First-principles data

TiNbO$_4$ (Pmn2$_1$) ((100) in-plane biaxial strain of +1.2%) was studied in PBEsol, where its maximum distance from O to its first-shell neighbors equals 2.057 Å and its out-of-plane strain ε$_⊥$ for the (100) orientation equals -0.878 %.
NbMoN$_2$ (P$\bar{6}$m2) was studied in MACE-MPA-0 (machine-learned potential), where its mean atomic volume equals 10.4 Å^3/atom.
Within LDA, PbTiO$_3$ (P4mm) (+3.6% biaxial strain parallel to (100), zero out-of-plane strain) is found to have a theoretical energy gap of 1.56 eV.
Within PET-OMAD-S (machine-learned potential), VMo$_4$ (Fmmm) (-1.5% axial strain in the [100] direction) is found to have a mean atomic volume of 14.8 Å^3/atom.
3R-MoS$_2$ (R3m) was studied in GW (G₀W₀@PBE), where its theoretical energy gap equals 1.11 eV.
Within PBE, cubic K$_2$SiF$_6$ (Fm$\bar{3}$m) is found to have a mean atomic volume of 15.9 Å^3/atom. As measured, it has a volume of 14.99 Å³/atom (diffraction).
A two-dimensional structure of PbSeO$_3$ was studied in WC, where its direction-averaged hole mass m$_h$ (harmonic mean) equals 2.256 m_e.
W$_2$MoS$_6$ (P3m1) ((0001) in-plane biaxial strain of -1.5%) was studied in PET-MAD-S 1.6+D3(BJ) (machine-learned potential), where its mean atomic volume equals 17.4 Å^3/atom.
MgZn2O3 (Imm2) (+1.2% uniaxial strain along [001]) was studied in PBEsol, where its maximum distance from O to its first-shell neighbors equals 1.982 Å and its avg. transverse strain ε$_T$ equals -0.512 %.
MoTaSi$_2$ (Pmm2) (pressurized to 2.5 GPa) was studied in PBE, where its electronic DOS in a window of about ±0.4 eV centered on the Fermi energy equals 0.568 states/eV per atom.
CdCoSeTe (Cm) (using the CdMnSeTe cell parameters) was studied in PBE, where its net magnetic moment μ equals 0.00 μB per atom.
Within PBEsol, ordered In$_{0.5}$Ga$_{0.25}$Al$_{0.25}$N (P3m1) ((0001) in-plane biaxial strain of +1.6%) is found to have a CBM effective mass of 0.09 m_e.
Within r²SCAN, MoSSe (P6$_3$mc) (remark: doubtful: it includes the strain energy of another functional's geometry) is found to have a formation energy of -0.85 eV/atom.
Within optB88-vdW, GeBi$_3$SbS$_7$ (P3m1) is found to have a CBM effective mass of 0.23 m_e.
Within PBEsol, Pb$_4$SnSe$_5$ (I4/mmm) is found to have a mean atomic volume of 28.5 Å^3/atom.
L12-ordered NiPd$_3$ was studied in PBEsol, where its bulk modulus B$_0$ equals 205 GPa.